DFT results

At the DFT (PBEsol) level, TaVO5 (I4mm) shows a ΔHf of -2.43 eV/atom.

At the PET-OMAD-S (machine-learned potential) level, Y6InC2Pb (P4/mmm) shows a ΔHf of -0.64 eV/atom.

At the DFT (PBE) level, Cd5ZnSe6 (R3) shows a ΔHf of -0.64 eV/atom.

According to DFT (PBEsol), Co3Pd (P-6m2) has a ΔHf of 0.09 eV/atom.

According to MACE-MPA-0+D3(BJ) (machine-learned potential), Ba2ZrTiO6 (Pmm2) (initial symmetry Pmm2) has a ΔHf of -3.38 eV/atom.

According to PET-OMAD-S (machine-learned potential), In2Ga5P7 (R3m) has a ΔHf of -0.32 eV/atom.

According to DFT-LDA, gallium nitride (GaN) (P63/mmc) (remark: doubtful: it includes the strain energy of another functional's geometry) has a ΔHf of -0.46 eV/atom. When GaN (P63mc) is measured, the formation enthalpy is -100 kJ/mol.

According to MACE-MPA-0 (machine-learned potential), LiAg2Al (P4/mmm) has a ΔHf of -0.19 eV/atom.

At the DFT (PBE) level, BiSbSe3 (C2/m) (remark: doubtful: it includes the strain energy of another functional's geometry) shows a ΔHf of -0.31 eV/atom.

At the DFT (PBE) level, WZrS4 (P1) shows a ΔHf of -0.65 eV/atom.

According to DFT (PBEsol), YGaO3 (R32) has a ΔHf of -2.65 eV/atom.

At the DFT (PBEsol) level, AlInZr2N4 (Cmmm) shows a ΔHf of -1.05 eV/atom.